TiMoS3Se (P3m1), uniaxial strain ε = +1.5% along [11-20] by vdW-DF-cx => volume 19 Å³ per atom
CaMg2SbAs (P3m1) by DFT-PBEsol => volume 25 Å³ per atom
YScV2O8 (I-4m2) by SG4 => volume 12 Å³ per atom
SrRu2O6 (P-31m) by DFT-r2SCAN => volume 14 Å³ per atom
Ru7Al (Fm-3m) by r2SCAN+rVV10 => volume 14 Å³ per atom
PbZn2HgSe2Te2 (Cm) by PET-OMat-S (machine-learned potential) => volume 31 Å³ per atom
ordered Ta0.5Nb0.5Ni2Al3 (I4/mmm) by PET-OMat-S (machine-learned potential) => volume 14 Å³ per atom
Lu2CuAl3 (Cm) by DFT-PBEsol => volume 19 Å³ per atom
LaV2Si2C (P4/mmm) by DFT-PBEsol => volume 15 Å³ per atom
Ba2LaNbO6 (R-3), biaxially strained by +0.8% in the (0001) plane by DFT-PBEsol => volume 16 Å³ per atom [observed: unstrained Ba2LaNbO6 (C2/m): volume 16.10 Å³/atom (diffraction)]
MgBeSn2P2As2 (P1), biaxially strained by +3% in the (001) plane by DFT-PBEsol => volume 24 Å³ per atom
ordered Hf0.5Zr0.5SiAs (P4mm) by optB88-vdW => volume 18 Å³ per atom
Cd4Zn3S6Se (R3m), at 2 GPa by DFT-r2SCAN => volume 23 Å³ per atom
Si6GeCSn4 (C2), biaxially strained by -1.2% in the (001) plane by DFT-HSE06 => volume 22 Å³ per atom
ordered BaMg0.5Cd0.5ZnAu2 (C222) by DFT-HSE06 => volume 25 Å³ per atom
Mg2ScPd3 (P4/mmm), +1.5% uniaxial strain along [110] by r2SCAN+SOC => volume 17 Å³ per atom
L12 trinickel aluminide, biaxially strained by +0.8% in the (001) plane by DFT-HSE06 => volume 11 Å³ per atom
KCaClBr2 (Cmcm) by optB86b-vdW => volume 30 Å³ per atom
IrRhPt10 (I4/mmm), under 3 GPa by DFT-HSE06 => volume 15 Å³ per atom
Zn7Rh (Fm-3m) by DFT-PBEsol => volume 14 Å³ per atom
WPd3 (I4/mmm) by EAM (force field) => volume 16 Å³ per atom
In6NbSbTe4 (C2/m) by DFT-r2SCAN => volume 29 Å³ per atom
ordered CsCuClI0.5Br0.5 (Amm2), uniaxial strain ε = +3% along [001] by DFT-PBEsol => volume 31 Å³ per atom
RhSn2 (Fm-3m), -1% biaxial strain in the (001) plane by rev-vdW-DF2 => volume 22 Å³ per atom [observed: unstrained RhSn2 (I4/mcm): volume 19.37 Å³/atom (diffraction)]